We ran HSE06@PBE on cubic PbZrO$_3$ (lead zirconate) (Pm$\bar{3}$m) and found that its calculated minimum direct band gap is 3.494 eV. We ran LAK on orthorhombic ordered Sn$_{0.5}$Si$_{0.5}$O$_2$ (Pnc2) (remark: doubtful: it relaxed to a cell whose proportions differ from the given one's by over 8%) and found that its calculated minimum direct band gap is 3.388 eV. We ran DFT (LDA) on Li12CrMoN8 (P-4m2) and found that its calculated minimum direct band gap is 1.908 eV. Experimentally, GeSe (Pnma) has a smallest direct gap of 1.15 eV (single crystal, room-temperature absorption). When rock-salt GeSe (Fm-3m) is calculated with mBJ (remark: doubtful: the gap is so narrow that the bands may be crossed or inverted), the calculated minimum direct band gap is 0.031 eV.